- Zr2CN [R-3m], +3% biaxial strain in the (0001) plane, other dimensions held: LAK theoretical band gap 0.00 eV
- ZrSnP2Cl2, sheet: DFT-HSE06 (remark: doubtful) electron affinity 5.05 eV
- As2Se3 [C2/m], -2% uniaxial strain along [001]: PBE+D3(BJ) energy relative to the unstrained cell 1.452 meV/atom, uniaxial stress, positive in tension -0.976 GPa
- PtNiSi2 [P21], +3% biaxial strain in the (001) plane: DFT-PBEsol longest distance from Pt to its first shell of neighbours 2.882 Å, strain normal to the (001) plane -4.342 %
- ordered W0.75Mo0.25S2 [P-6m2, #187], uniaxial [0001] strain of +1.2%: GFN1-xTB (tight binding) theoretical band gap 0.82 eV; vs experimental value: W0.75Mo0.25S2 (alloy, P63/mmc): optical gap = 1.9 eV (1 layer, reflectance contrast at room temperature)
- NaMnTi2F11 [C2/m, #12]: PBE+U largest spin moment on one atom 4.670 μB
- Hf3Sn [Fm-3m, #225]: DFT-PBE density of states within about 0.2 eV of the Fermi level 1.621 states/eV per atom, mean Fermi velocity 2.094 10⁵ m/s
- CdZn2O3 [P3m1, #156]: DFT (LDA) volume 12.8 Å³/atom
- ordered Cd0.75Zn0.25Te0.5Se0.5 [Amm2, #38], uniaxial [001] strain of -2.4%: HSE06@PBE theoretical band gap 1.23 eV
- RuRhAl2 [P2/m, #10], P2/m configuration: rSCAN (remark: doubtful: it includes the strain energy of another functional's geometry) energy of formation -0.96 eV/atom
- ordered MnGa0.5Al0.5Sn [P4mm, #99]: MACE-MPA-0 (machine-learned potential) lowest optical phonon at the zone centre (negative if imaginary) 80.88 cm⁻¹
- ordered Hf0.25Zr0.75O2 [P-42m, #111]: DFT-HSE06 theoretical band gap 5.83 eV